Calculated properties

DFT-PBE run on TeSe [#5], (100) surface, t_film = 22.3 Å finished: E_surf = 0.40 J/m^2
DFT-PBEsol run on HfNi4As2 [#136] finished: enthalpy of formation = -0.56 eV per atom
DFT-PBE run on Li2GeO3 [Cmc21] finished: V/N = 11.0 Å^3/atom; vs measured: volume 10.66 Å³/atom (diffraction)
PET-OMAD-S (machine-learned potential) run on Nb6B3C [#38] finished: V/N = 12.2 Å^3/atom
rev-vdW-DF2 run on TaMo3S8 [#25], S-site Br (site 1 of 4), 1 out of 16 (remark: doubtful) finished: electronic density of states near the Fermi level (within about 0.4 eV) = 0.140 states/eV per atom
DFT (r2SCAN) run on BaSrO2 [#166], (11-20) surface, t_film = 7.6 Å finished: IP = 3.01 eV
PET-OMat-S (machine-learned potential) run on InAlN2 [#156], (11-20) surface, t_film = 6.6 Å finished: E_surf = 1.35 J/m^2
MACE-MPA-0+D3(BJ) (machine-learned potential) run on In2GaAlP4 [#82], neutral Al-site vacancy, 32-atom cell, μi = μi(pure element) finished: ΔEf = 3.47 eV
SevenNet-0 (machine-learned potential) run on orthorhombic tridymite (SiO2) [#20] finished: V/N = 15.7 Å^3/atom; vs measured: volume 15.08 Å³/atom (diffraction)
optB88-vdW run on HfTa3C4 [#166], neutral Hf-site vacancy, 32-atom cell, μi = μi(pure element) (remark: doubtful: it includes the strain energy of another functional's geometry) finished: ΔEf = 5.94 eV
DFT (LDA) run on hcp Ag [P63/mmc], (11-20) surface, 5.9 Å film finished: work function Φ = 4.57 eV; vs measured: Ag (Fm-3m): work function 4.74 eV
DFT-PBEsol run on δ-Al3Ni2, neutral Al-site vacancy (6-fold site), 30 atoms per supercell finished: electronic density of states near the Fermi level (within about 0.4 eV) = 0.341 states/eV per atom
DFT (r2SCAN) run on CdO [#216], (110) surface, t_film = 7.1 Å finished: IP = 5.86 eV
PBE+D3(BJ) run on alpha-Ge3N4, neutral N-site vacancy (site 3 of 4), 28-atom cell, N-rich growth conditions (remark: doubtful: it includes the strain energy of another functional's geometry) finished: ΔEf = 2.29 eV
DFT-PBE run on rock-salt ZrN, (001) surface, t_film = 9.2 Å finished: work function Φ = 2.13 eV; vs measured: ZrN (Fm-3m): work function 3.9 eV
DFT-PBE run on Ni3S2, (10-11)-oriented film, approx. thickness 8 Å, V instead of the outermost Ni finished: net spin moment = 0.35 μB per atom
SCAN run on NaBeAs [P63/mmc], (11-20) surface, 7.6 Å film (remark: doubtful: it includes the strain energy of another functional's geometry) finished: E_surf = 0.93 J/m^2
DFT (LDA) run on diamond cubic Si, (111) surface, hydrogen-terminated film, 12.6 Å thick finished: theoretical band gap Eg = 0.87 eV; vs measured: bulk Si (diamond, Fd-3m): band gap 1.11 eV (298 K)
DFT-PBE run on In2PAs [#8] finished: lattice constant a = 22.31 Å, lattice constant b = 4.297 Å, cell length c = 7.435 Å
DFT-PBEsol run on delta-TiH2 [#225], (110) surface, t_film = 6.2 Å finished: work function Φ = 3.21 eV
DFT (r2SCAN) run on Nb4WCN4 [#156], C-site P, 1 out of 4 finished: lattice constant a = 2.967 Å, cell length c = 14.51 Å, mean dopant-site bond length (CN = 6) = 2.344 Å, change in average atomic volume = 2.108 %
DFT (r2SCAN) run on Cd5ZnSe3Te3 [#8] finished: enthalpy of formation = -0.64 eV per atom
DFT (LDA) run on ScNbS2Se2 [#156], neutral S-on-Se antisite (next to 3 Sc), 24 atoms per supercell finished: electronic density of states near the Fermi level (within about 0.4 eV) = 0.706 states/eV per atom
DFT (LDA) run on Pb4I7Br, atomically thin sheet finished: largest normal-mode wavenumber at the simulation cell's Brillouin-zone center = 131.5 1/cm
rev-vdW-DF2 run on NbW3S8 [#6] finished: enthalpy of formation = -0.86 eV per atom
DFT (LDA) run on c-BN finished: G_VRH = 405.3 GPa, isotropic Young's modulus in the Voigt–Reuss–Hill (VRH) scheme = 905.4 GPa, stiffness matrix element C11 = 820.5 GPa, stiffness matrix element C12 = 180.7 GPa, stiffness matrix element C44 = 474.7 GPa, polycrystalline Poisson's ratio ν (Hill average) = 0.117; vs measured: shear modulus 405 GPa (cubic, polycrystal, 298 K, binderless sintered, grain size 2-12 um), Young's modulus 909.05 GPa (cubic, 298 K, isotropic aggregate average from single-crystal elastic constants), C11 820 GPa (cubic (c-BN)), C12 190 GPa (cubic, 298 K), C44 480 GPa (cubic), Poisson's ratio 0.121 (cubic, 298 K, isotropic aggregate average from single-crystal elastic constants)
DFT (r2SCAN) run on C3Si [P3m1], As substituting for Si, 1 in 9 finished: energy of substitution = 4.04 eV
r²SCAN+D3(BJ) run on In3Al2P3As2 [Cm] (remark: doubtful: it includes the strain energy of another functional's geometry) finished: enthalpy of formation = -0.47 eV per atom
DFT-PBE run on HfTiMo2Si4 [Pmm2], Ge substituting for Si (next to 2 Hf, 3 Mo, 6 Si and 1 Ti), 12.5% Ge finished: lattice constant a = 3.047 Å, lattice constant b = 7.908 Å, cell length c = 5.267 Å, mean dopant-site bond length (CN = 12) = 2.877 Å, change in average atomic volume = 0.888 %
vdW-DF-C09 run on YAl3P3N [#8] finished: effective mass of electrons = 0.47 mₑ
DFT (r2SCAN) run on TiCo2Be [#225], (110) surface, t_film = 3.9 Å (remark: doubtful: it includes the strain energy of another functional's geometry) finished: E_surf = 2.62 J/m^2
DFT-PBEsol run on InN [#216], (110) surface, t_film = 7.1 Å finished: conduction band minimum below the vacuum level = 4.71 eV; vs measured: InN (P63mc): electron affinity 5.7 eV